First-principles data

compound, space group, case, functional, remark, result, measured
intermetallic Pd6Pt, "C2/m, monoclinic", -, GFN1-xTB (tight binding), -, average volume per atom 16.0 Å3/atom, -
intermetallic PdCu2Sn4, "R-3m, rhombohedral", -, PET-OMat-S (machine-learned potential), -, average volume per atom 21.0 Å3/atom, -
intermetallic Fe2Co7Pt3, "Cm, monoclinic", -, SevenNet-0 (machine-learned potential), without LO-TO splitting, highest Γ-point phonon frequency 276 cm^-1, -
Y2S3 (yttrium sulfide), "P21/m, monoclinic", lattice fixed to that of Bi2S3, MACE-MPA-0 (machine-learned potential), -, bulk elastic modulus 17 GPa, -
In7P2AsSb4, "R3m, rhombohedral", -, MS1, doubtful: it includes the strain energy of another functional's geometry, E_f -0.13 eV/atom, -
NaReO4 (sodium rhenium oxide), "I41/amd, tetragonal", -, DFT-LDA, -, harmonic mean of the directional hole effective masses 2.781 m₀, -
CO2, "Pbcn, orthorhombic", -, PBEsol+D3(BJ), doubtful, harmonic mean of the directional hole effective masses 3.650 m₀, -
Zn2P2O7, "P21/c, monoclinic", -, PET-OMat-S (machine-learned potential), -, average volume per atom 11.7 Å3/atom, "Zn2P2O7 (C2/c): volume = 11.02 Å³/atom (350 K, diffraction)"
BeHg2Te2Se, Cm, -, HSE, -, theoretical minimum direct band gap 0.585 eV, -
C12H8Br2CuN4, "P-1, triclinic", -, r2SCAN+D3(BJ), -, maximum atom-resolved spin moment 0.567 μ_B, -
intermetallic Co3FeNi2, "P3m1, trigonal", -, N12, doubtful: it includes the strain energy of another functional's geometry, E_f 0.03 eV/atom, -
LiGaS2 (lithium gallium sulfide), "I-42d, tetragonal", -, PET-MAD-S 1.6+D3(BJ) (machine-learned potential), -, Voigt–Reuss–Hill shear modulus 23.96 GPa; VRH Young's modulus 61.77 GPa; elastic constant C11 68.96 GPa; elastic constant C12 32.58 GPa; elastic constant C13 42.09 GPa; elastic constant C33 68.23 GPa, -
AlCo3, Pm-3m, -1.5% biaxial strain in the (001) plane, PBEsol+DMFT, -, theoretical E_g 0.00 eV, -
Pb2SeTe, "P4/nmm, tetragonal", -, r2SCAN+rVV10, -, theoretical E_g 0.66 eV, "PbSe0.5Te0.5 (alloy, Fm-3m): band gap = 0.3 eV (300 K, optical gap)"
intermetallic V2FeCo3, "C2, monoclinic", "biaxial ε_∥ = +4.5%, (001) plane", MS-B86bl, doubtful, net magnetic moment μ 0.84 μB/atom, -
intermetallic CeCuPb, "P63/mmc, hexagonal", -, TASK, -, net magnetic moment μ 0.36 μB/atom, -